Compound	Space group	Functional	Volume [Å³/atom]	expt.
LaTaO4	P2/c	PET-OMat-S (machine-learned potential)	14	LaTaO4 (Cmc21): volume = 13.70 Å³/atom (diffraction)